| Compound | Space group | Theory | Cell volume per atom [Å³/atom] | experiment |
|---|---|---|---|---|
| Mn6Si6Zr | P6/mmm, hexagonal | r²SCAN | 13.0 | - |
| B2 TiCo | Pm-3m | OFR2 | 13.3 | - |
| Ag16Cu8P8PoS31 | P1, triclinic | r²SCAN | 20.2 | - |
| Na2S4SnZn | Pc, monoclinic | r²SCAN | 25.1 | - |
| Se3Ti | P21/m, monoclinic | r2SCAN+rVV10 | 21.8 | - |
| Te2TlTm | R-3m, rhombohedral | r2SCAN+rVV10 | 33.4 | - |
| O56P16SbW7 | P-1, triclinic | r2SCAN+U | 13.1 | - |
| BaGaLaO4 | P212121, orthorhombic | r²SCAN | 15.4 | volume = 15.42 Å³/atom (diffraction) |